{"compound": "Ti8C5", "space_group": "R-3m, rhombohedral", "method": "GGA-PBEsol", "D_calc [g/cm^3]": 4.69, "E_compound − E_competing phases [meV atom⁻¹]": 19, "total DOS at the Fermi energy [per eV per atom]": 0.32}
{"compound": "olivine-type Lu2ZnS4", "method": "r²SCAN", "maximum directional lattice thermal conductivity at room temperature from the Boltzmann transport equation with r2SCAN [W/mK]": 5.22}
{"compound": "CaPo", "space_group": "Fm-3m", "method": "DD-RSH-CAM with spin-orbit coupling", "offset of the lowest direct gap above the band gap calculated with DD-RSH-CAM [eV]": 0.30}
{"compound": "TaNi4P2", "space_group": "P42/mnm", "method": "r2SCAN+rVV10", "formation energy [eV per atom]": -0.6}
{"compound": "Tb4GeTe3", "space_group": "Cmmm", "method": "r²SCAN", "ratio of the second-largest to the largest principal plasma energy": 0.94, "solar-weighted absorptance of a planar surface [%]": 61, "T_vis (daylight, 10 nm thick film) [%]": 49, "plasmonic FOM (−Re ε/Im ε) at 300 nm": 0.00, "reflectance at 300 nm [%]": 33, "reflectance contrast between polarisations at 300 nm [points]": 2}
{"compound": "InAlTe3", "space_group": "Cc, monoclinic", "method": "HSE", "calculated lowest direct bandgap [eV]": 1.86, "bandgap calculated with spin–orbit coupling (SOC) [eV]": 1.43}
{"compound": "MgTa2O6", "space_group": "Pnma, orthorhombic", "method": "HSE", "calculated Eg [eV]": 5.1, "experiment": "MgTa2O6 (P42/mnm): band gap 4.28 eV (absorption edge in optical transmission)"}
{"compound": "hexagonal YGaO3", "space_group": "P63cm", "method": "r²SCAN", "bulk elastic modulus [GPa]": 174}
{"compound": "Zr4NiCu", "space_group": "I422, tetragonal", "method": "r2SCAN, intrinsic part, bands filled at 300 K", "SHC for spin along the spin-current direction (r2SCAN) [ħ/e S/cm]": 101, "spin Hall conductivity σSH from the r2SCAN meta-GGA [ħ/e S/cm]": 184}
{"compound": "Zr4Co2In3Sn2", "space_group": "P2/m", "method": "r²SCAN", "bulk elastic modulus [GPa]": 99}
{"compound": "Sc5Se6", "space_group": "C2/m, monoclinic", "method": "r2SCAN with the coupling to phonons", "Sommerfeld constant γ from r2SCAN [mJ/(mol K²)]": 17.32}
{"compound": "Li2TiTeO6", "space_group": "P2/c, monoclinic", "method": "HSE", "average volume per atom [Å^3/atom]": 10}
{"compound": "BeGeAs2", "space_group": "I-42d", "method": "an optimally tuned hybrid with spin-orbit coupling", "calculated Eg [eV]": 1.2}
{"compound": "CuAu-ordered In0.5Ga0.5Sb", "space_group": "P-4m2, tetragonal", "method": "HSEsol", "calculated lowest direct bandgap [eV]": 0.44, "bandgap calculated with spin–orbit coupling (SOC) [eV]": 0.17, "D_calc [g/cm^3]": 5.75, "E_compound − E_competing phases [meV atom⁻¹]": 17, "experiment": "In0.5Ga0.5Sb (alloy, F-43m): band gap 0.43 eV, band gap 0.34 eV"}
{"compound": "Rb2PdP2", "space_group": "Cmcm, orthorhombic", "method": "HSE", "calculated lowest direct bandgap [eV]": 2.09, "bandgap calculated with spin–orbit coupling (SOC) [eV]": 1.80}
{"compound": "InAlN2", "space_group": "I-42d", "method": "TASK", "calculated energy difference ΔEg between the smallest direct and fundamental band gaps in TASK [eV]": 0.00}
{"compound": "Ho3TlS", "space_group": "Pnma, orthorhombic", "method": "r2SCAN+rVV10", "D_calc [g/cm^3]": 9.68, "E_compound − E_competing phases [meV atom⁻¹]": 6, "total DOS at the Fermi energy [per eV per atom]": 0.48}
{"compound": "Fe4Zn (10-14)", "space_group": "R-3m, rhombohedral", "method": "r²SCAN", "work function Φ [eV]": 3.8}
{"compound": "BaCd", "space_group": "Cmcm, orthorhombic", "method": "r2SCAN+rVV10", "bulk elastic modulus [GPa]": 20}
{"compound": "β-Ta", "space_group": "P42/mnm, tetragonal", "method": "r²SCAN", "average volume per atom [Å^3/atom]": 18, "experiment": "Ta (P-421m): volume 18.44 Å³/atom (295 K, diffraction)"}
{"compound": "VPd2Cu", "space_group": "I4/mmm, tetragonal", "method": "r²SCAN", "D_calc [g/cm^3]": 9.87, "E_compound − E_competing phases [meV atom⁻¹]": -2, "cohesive energy [eV per atom]": 4.43, "total DOS at the Fermi energy [per eV per atom]": 0.51}
{"compound": "sulvanite-type Cu3VTe4", "method": "HSE", "calculated Eg [eV]": 1.1}
{"compound": "Ta3Mn2", "space_group": "I4/mmm, tetragonal", "method": "r²SCAN", "average volume per atom [Å^3/atom]": 15}
{"compound": "Gd2Co2Al", "space_group": "Immm, orthorhombic", "method": "r²SCAN", "net magnetic moment μ [μB/atom]": 2.6}
{"compound": "MgZn2P2", "space_group": "P-3m1", "method": "r2SCAN+rVV10", "D_calc [g/cm^3]": 4.21, "E_compound − E_competing phases [meV atom⁻¹]": -36, "cohesive energy [eV per atom]": 2.94}
{"compound": "NdMnO3", "space_group": "Pnma", "method": "r2SCAN+U", "remark": "4f moments left out", "maximum magnetic moment on an individual atom [μ_B]": 3.36, "magnetic polarization J [T]": 0.77, "magnetic energy difference ΔE = E_other − EFM (lowest-energy other order) [meV per magnetic atom]": 6, "experiment": "ordered moment 4.1 μB (orthorhombic perovskite, for Mn, 2 K, A-type antiferromagnetic Mn order, neutron powder diffraction)"}
{"compound": "PdSeS", "space_group": "P212121", "method": "r2SCAN+rVV10", "D_calc [g/cm^3]": 5.85, "E_compound − E_competing phases [meV atom⁻¹]": 14, "cohesive energy [eV per atom]": 3.71}
{"compound": "Ba2MgIrO6", "space_group": "Fm-3m, cubic", "method": "a learned potential, at 300 K with vibrations, on a structure that the potential relaxed and DFT didn't", "finite-temperature volume V at room temperature (MLIP, vibrations included) [Å^3/atom]": 13.15}
{"compound": "Rb2AgNbSe4", "space_group": "Fddd, orthorhombic", "method": "r²SCAN", "high-frequency dielectric constant ε∞ (r2SCAN)": 4.35}
{"compound": "RaMn2P2", "space_group": "I4/mmm, tetragonal", "method": "r²SCAN", "bulk elastic modulus [GPa]": 53}
{"compound": "KTeF5", "space_group": "Pbcm, orthorhombic", "method": "HSE", "calculated lowest direct bandgap [eV]": 7.02}
{"compound": "YPd5Al2", "space_group": "I4/mmm", "system": "(116) surface", "method": "r2SCAN+rVV10", "work function Φ [eV]": 4.2}